First-principles data

## LuKSe2 (P-3m1, #164)
r²SCAN+D3(BJ) results
static k value: 11.1

## PbHg2GeP4 (I-4, #82)
SCAN0 results
average volume per atom: 23.7 Å³/atom

## SnGa2PdCa (I4mm, #107), at the lattice parameters of CaPdGa2Ge
r2SCAN meta-GGA results
N(E) within ~0.2 eV of EF: 0.305 states/eV per atom

## NbLaO4 (P2/c, #13), at the lattice parameters of LuNbO4
r2SCAN meta-GGA results
remark: without LO-TO splitting
ω_max(Γ): 860 1/cm
observed: NbLaO4 (C2/c): highest zone-centre phonon = 803 cm⁻¹ (at room temperature, by Raman spectroscopy, on a polycrystal)

## YZr2N3 (P-3m1)
AM05 results
N(E) within ~0.2 eV of EF: 0.272 states/eV per atom

## BiMgCa2As (Cmc2_1, #36)
DFT (PBEsol) results
remark: doubtful
average high-frequency dielectric constant: 11.83
orientationally averaged refractive index in the long-wavelength limit: 3.439

## ScKTe2 (P6_3/mmc, #194)
DFT (PBEsol) results
average volume per atom: 31.4 Å³/atom

## Sn3Pb3Se2Te4 (C2/m, #12), ε_biax = +3% in the (010) plane, all other strains zero
HSE06 hybrid DFT results
calculated direct gap Eg,dir: 0.670 eV

## MoTi2Mg (P4/mmm, #123)
DFT-LDA results
N(E) within ~0.2 eV of EF: 1.028 states/eV per atom
average Fermi velocity: 2.712 10⁵ m/s

## PbCaF6 (Fm-3m, #225), under 4 GPa
HISS results
remark: doubtful: the k-points may have missed a band edge, or a crossing of bands
calculated electronic band gap: 7.43 eV

## HfAu3S4 (P-43m)
vdW-DF2 results
E_f: -0.50 eV per atom

## Ge2S3 (R-3m, #166)
DFT-LDA results
calculated electronic band gap: 0.00 eV